DFT results

rev-vdW-DF2 run on karrooite (MgTi2O5) finished: calculated band-gap energy = 2.82 eV [experiment: band gap = 3.6 eV (298 K)]
SCAN run on Cu4O3 [I41/amd] finished: V/N = 11.8 A^3/atom [experiment: volume = 12.09 Å³/atom (diffraction)]
r²SCAN+D4 run on NaCl-type TbN finished: elastic stiffness constant C33 = 360 GPa, elastic stiffness constant C44 = 126 GPa, elastic stiffness constant C66 = 126 GPa
AM05 run on CePt [Cmcm] finished: length of lattice vector a = 3.789 angstrom, unit cell dimension b = 10.921 angstrom, c = 4.344 angstrom [experiment: a = 3.884, b = 10.845, c = 4.516 Å (diffraction, on the paper's own axes)]
DFT (LDA) run on CoPt3 [Pm-3m] finished: magnetic moment per atom = 0.65 μ_B/atom [experiment: saturation moment per atom = 0.7 μB]
PBEsol+DMFT at 600 K, paramagnetic run on rock-salt VO, on the r2SCAN+U structure finished: calculated band-gap energy = 2.40 eV
r²SCAN+D3 run on Ba2BiInS5 [Cmc2_1] finished: V/N = 27.2 A^3/atom [experiment: volume = 27.36 Å³/atom (293 K, diffraction)]
r²SCANh run on Sn2P2Se6 [P2_1/c] finished: length of lattice vector a = 6.877 angstrom, unit cell dimension b = 7.889 angstrom, c = 12.060 angstrom, β angle = 124.22 degrees [experiment: a = 6.81, b = 7.679, c = 11.706 Å (diffraction structure determination, on the paper's own axes)]
BLYP run on Ca2MgSi2O7 [P-42_1m] finished: enthalpy of formation = -3.10 eV/atom [experiment: formation enthalpy = -3865.6 kJ/mol (akermanite, 298 K, calorimetry)]
BLYP run on D022 TaAl3 [I4/mmm] finished: length of lattice vector a = 3.891 angstrom, c = 8.667 angstrom [experiment: a = 5.433 Å (D0_22, enlarged cell, a is sqrt2 times conventional)]
SCAN run on cubic Cu3N finished: V/N = 13.4 A^3/atom [experiment: volume = 13.87 Å³/atom (diffraction)]
QSGW with the vertex run on NaAsS2 [P2_1/c], on the r2SCAN structure finished: calculated band-gap energy = 2.70 eV [experiment: band gap = 2.23 eV]
r²SCANh run on Na3VB6O13 [P2_12_12_1] finished: V/N = 10.5 A^3/atom [experiment: volume = 10.77 Å³/atom (273 K, diffraction)]
BEEF-vdW run on orthorhombic OsB2 [Pmmn] finished: enthalpy of formation = -0.20 eV/atom
DFT-PBE run on GdIr2 [Fd-3m] finished: spin magnetic moment of Gd = 6.99 Bohr magnetons
RPBE run on rutile ZnF2 [P42/mnm] finished: G_iso = 30.8 GPa, orientation-averaged Young's modulus = 81.6 GPa, Poisson's ratio of a randomly oriented polycrystal = 0.326, elastic stiffness constant C11 = 91.0 GPa, elastic stiffness constant C12 = 58.0 GPa, elastic stiffness constant C13 = 69.2 GPa [experiment: shear modulus = 39.33 GPa (rutile, 298 K, Hill average of single-crystal constants, ultrasonic pulse), Poisson's ratio = 0.334 (rutile, 296 K, Hill average from single-crystal elastic constants, ultrasonic pulse), C11 = 125.5 GPa, C12 = 91.8 GPa, C13 = 83 GPa]